First-principles data

crystal; symmetry; system; lab value; functional; remark; result
V2Ru3Ir3; R-3m; -; -; SOGGA; -; mean density of states in a window of roughly ±0.2 eV centred on EF 0.757 states/eV per atom
IrCuAl6 intermetallic; P-6m2, #187; -; -; LAK; doubtful: it includes the strain energy of another functional's geometry; ΔEf -0.3 eV atom⁻¹
Au2Cu4Sn3 intermetallic; C2/m, #12; -; -; PET-OMAD-S (machine-learned potential); -; lowest ω_opt(Γ) (< 0 if imaginary) 26.26 cm^-1
niobium selenide NbSe; P4/nmm, #129; -; -; LAK; -; volume 22 A^3/atom
IrCo2NiGa4 intermetallic; R-3m, #166; -; -; HSE12s; -; computed E_gap 0.0 eV
C2H6Ca; P2_1/c, #14; -; -; rVV10; -; volume 9 A^3/atom
scandium silver silicide ScAgSi; P-62m, #189; -; -; rev-vdW-DF2; -; mean density of states in a window of roughly ±0.2 eV centred on EF 0.202 states/eV per atom
Zr6MnAu intermetallic; Pmmm, #47; -; -; PBEsol; -; "mean density of states in a window of roughly ±0.4 eV centred on EF 1.028 states/eV per atom; energy difference ΔE with respect to the I4/mmm ordered configuration -37.71 meV atom⁻¹"
LaPt; P63/mmc; -; -; r2SCAN; -; incompressibility 87 GPa
MnFe3Ni12 intermetallic; P4/mmm, #123; lattice fixed to that of MnPd3Ni12; -; HSE06; -; "mean density of states in a window of roughly ±0.4 eV centred on EF 0.175 states/eV per atom; spin polarisation of the electronic states near the Fermi level 28.48 %; largest on-site spin moment 4.085 μB"
GaSnBi2 intermetallic; Fm-3m, #225; -; -; AM05; without LO-TO splitting; highest Γ-point phonon frequency 91 cm^-1
TiCuPtAl intermetallic; F-43m, #216; -; -; r2SCAN; -; volume 14 A^3/atom
LiMgPdSn intermetallic; P-42m, #111; -; -; PBEsol; -; ΔEf -0.6 eV atom⁻¹
Hf2Mo3Fe intermetallic; R-3m, #166; lattice fixed to that of Hf2Mn3Fe; -; PBEsol+DMFT; -; computed E_gap 0.0 eV
lead zirconium tin oxide Pb2ZrSnO6; Pm, #6; +1.5% biaxial strain parallel to (001); -; r2SCAN; -; "longest center-to-vertex distance in the O coordination polyhedron 2.231 Å; strain perpendicular to the (001) plane -1.115 %"
ruthenium zirconium vanadium nitride RuZrVN2; R3m, #160; -; -; PET-OMat-S (machine-learned potential); -; incompressibility 202 GPa
lead gallium tantalum oxide Pb4GaTaO8; Cmmm, #65; lattice fixed to that of Ba4GaTaO8; -; HSE06; -; "computed lowest direct bandgap 2.923 eV; median ħω of optical transitions 6.393 eV"
TiCu2Al intermetallic; P6_3/mmc, #194; +0.75% biaxial strain parallel to (0001); unstrained TiCu2Al (Fm-3m): volume 13.66 Å³/atom (diffraction); EAM (force field); -; volume 16 A^3/atom
Al3Ga5SSe7; P3m1, #156; -; -; r²SCAN+D3(BJ); -; volume 24 A^3/atom
chromium gallium selenide CrGaSe3; P2_1/m, #11; AFM, alternating (010) planes; -; LDA; doubtful: it includes the strain energy of another functional's geometry; E − E(FM start) -4.25 meV per Cr atom
zirconium copper phosphide Zr3CuP; Cmcm, #63; -; -; PET-MAD-S 1.6 (machine-learned potential); -; ΔEf -0.7 eV atom⁻¹
CdCsF6NiRb; F-43m, #216; nonmagnetic calculation; -; r2SCAN; -; "lattice constant a 8.533 Å; D_calc 5.383 g/cm^3; mean NN distance 2.239 Å"
TiVS2Se2; P-3m1; -; -; r²SCAN+rVV10; -; net magnetization 0.2 μB/atom
nickel cobalt silicide Ni6CoSi7; P4/mmm, #123; -; -; MACE-MPA-0 (machine-learned potential); -; incompressibility 178 GPa
monoclinic AlNbO4; -; +1.5% [010] uniaxial strain, lateral dimensions fixed; -; HSE06; -; computed E_gap 5.2 eV
Y3ScO6; R3; +1.6% uniaxial strain along [0001], other dimensions held; -; r2SCAN; doubtful; conduction-band effective mass 1.76 m0
barium oxide BaO; P6_3mc, #186; -; -; PBEsol; -; volume 24 A^3/atom
MoIrRu3Ni3 intermetallic; P-4m2, #115; -; -; MACE-MPA-0 (machine-learned potential); -; incompressibility 268 GPa
Sc5Ni intermetallic; C2/m, #12; at 8 gigapascals; -; r2SCAN; -; mean density of states in a window of roughly ±0.2 eV centred on EF 1.103 states/eV per atom
CaZn2Ga; R-3m; -; -; PBEsol; -; lowest ω_opt(Γ) (< 0 if imaginary) 29.86 cm^-1
LiZrPtGa intermetallic; F-43m, #216; -; -; rSCAN; -; ΔEf -0.9 eV atom⁻¹
lithium iron iodide LiFeI4; P2/m, #10; -; -; HSE06; -; computed E_gap 0.9 eV